DFT results

Formula, Space group, System, Theory, Remark, Result, lab value
Ba2Ag4Sn3As, P-4m2, -, r²SCAN, -, formation enthalpy -0.42 eV/atom, -
Cs4Pd2Te3Se, C2/m, Cm order with 0% unlike pairs, Hartree-Fock, doubtful: it includes the strain energy of another functional's geometry, energy relative to the ordered Pm structure 3.529 meV per atom, -
Pb5S3SnTe3, P3m1, -, PET-OMAD-S (machine-learned potential), -, atomic volume 29.0 Å³ per atom, -
CuF3, C2/m, shear strain of +4.5% between the [010] and [001] directions, HSE06+D3(BJ), -, maximum spin magnetic moment on a single atom 1.185 Bohr magnetons, -
In8P2As4BiSb, I-42m, -, PET-OMat-S (machine-learned potential), -, formation enthalpy -0.16 eV/atom, -
AgZn5, Cmmm, -, r²SCAN, -, optical reflectance for 589 nm light 83.59 %; n(589 nm) 1.376; absorption index k at 589 nm 5.282; n(193 nm) 0.552; absorption index k at 193 nm 1.762, -
SeTiZr3, Pm-3m, -, MACE-MPA-0 (machine-learned potential), -, formation enthalpy 0.07 eV/atom, -
Cd5Se4Te, R3m, -, r²SCAN, -, atomic volume 30.1 Å³ per atom, -
AgIrS2, P-3m1, at the lattice parameters of NaIrS2, HISS, -, computed lowest direct bandgap 2.257 eV; elastic constant C11 195.4 GPa; elastic constant C12 72.40 GPa; elastic constant C13 69.09 GPa; elastic constant C33 111.3 GPa; elastic constant C44 -3.70 GPa, -
Zr6P3Se4S2, C2/m, -, r2SCAN+D3(BJ), -, mass density 5.176 g cm⁻³; average nearest-neighbour interatomic distance 2.608 Å; unit-cell parameter a 6.425 Å; lattice constant b 11.13 Å; lattice parameter c 9.390 Å; lattice parameter β (conventional cell) 102.9 deg, -
AsF6Na2Rb, Fm-3m, -, HSE06, -, formation enthalpy -2.29 eV/atom, -
Ni4Ru5, I4/mmm, -, r²SCAN, -, atomic volume 12.3 Å³ per atom, -
Mg4S5Zn, R-3m, -, PET-MAD-S 1.6 (machine-learned potential), -, modulus of rigidity (Hill average) 48.56 GPa; modulus of elasticity (Hill average) 122.1 GPa; elastic constant C11 152.6 GPa; elastic constant C12 52.60 GPa; elastic constant C13 46.45 GPa; elastic constant C33 158.9 GPa, -
C6H14P4O4Te2, P-1, -, SOGGA11, doubtful, hole eff. mass (directional harmonic avg.) 2.739 mₑ, -
ThSi2-type YSi2, I41/amd, -0.5% biaxial strain in the (110) plane, LDA, -, atomic volume 18.2 Å³ per atom, unstrained YSi2 (P6/mmm): volume 17.53 Å³/atom (diffraction)
Co2GaIr2MgTi2, P-4m2, -, PBEsol, without LO-TO splitting, top zone-centre optical mode 379 cm-1, -
CoNiGe2Si2, R3m, at 2.5 GPa, rMS-RPBEl, -, computed VBM–CBM gap 0.00 eV, -
HgGe2SnTe4, Cmmm, -, r²SCAN, -, mass density 7.116 g cm⁻³; average nearest-neighbour interatomic distance 3.044 Å; unit-cell parameter a 8.627 Å; lattice constant b 12.19 Å; lattice parameter c 4.328 Å; average of the 6 shortest interatomic distances from the Te site 3.052 Å, -
Ti3MoCo2, P-3m1, on the lattice of Ti3MoRh2, PBEsol, doubtful, maximum spin magnetic moment on a single atom 0.525 Bohr magnetons, -
Cd2MgS2Se4Zn3, Cm, -, r²SCAN, -, formation enthalpy -0.94 eV/atom, -
Ga2Ru, Fddd, at the lattice parameters of FeGa2, PBEsol, doubtful: the gap is so narrow that the bands may be inverted, hole eff. mass (directional harmonic avg.) 0.200 mₑ, -
Hf2TiSiC4, P3m1, P3m1 order with 40% unlike pairs, GW (G0W0 from HSE06), -, computed VBM–CBM gap 1.61 eV, -
C2H6Zn, P2_1/c, -, r2SCAN+D3(BJ), -, electron effective mass 0.72 mₑ, -
TaTiSi2, R-3m, -, PET-MAD-S 1.6 (machine-learned potential), without LO-TO splitting, top zone-centre optical mode 401 cm-1, -
Li2HgSiSSe3, Cm, -, r2SCAN+D3(BJ), doubtful, hole eff. mass (directional harmonic avg.) 1.065 mₑ, -
Sb4Zr3, I4/mmm, -, r²SCAN, -, atomic volume 23.8 Å³ per atom, -
Li2SeTa2Te3, P3m1, under an applied pressure of 4 GPa, HSE06, -, computed lowest direct bandgap 1.332 eV, -
CdPb2SnTe4, R3m, under an applied pressure of 2 GPa, SCAN, doubtful: the gap is so narrow that the bands may be crossed or inverted, computed lowest direct bandgap 0.624 eV, -
pyrochlore O7V2Y2, -, +1.5% (111) biaxial strain, HSE06, -, net magnetization 0.18 μB per atom, -
InPd6Te, P4/mmm, -, r²SCAN, -, atomic volume 16.3 Å³ per atom, -
simple hexagonal Si, -, -, HSE06, -, atomic volume 14.8 Å³ per atom, Si (Fd-3m): volume 20.02 Å³/atom (diffraction)
CoPd7, I4/mmm, -, PBEsol, not the ground state, mass density 11.79 g cm⁻³; average nearest-neighbour interatomic distance 2.714 Å; unit-cell parameter a 5.434 Å; lattice parameter c 7.668 Å; average of the 12 shortest interatomic distances from the Pd site 2.715 Å, -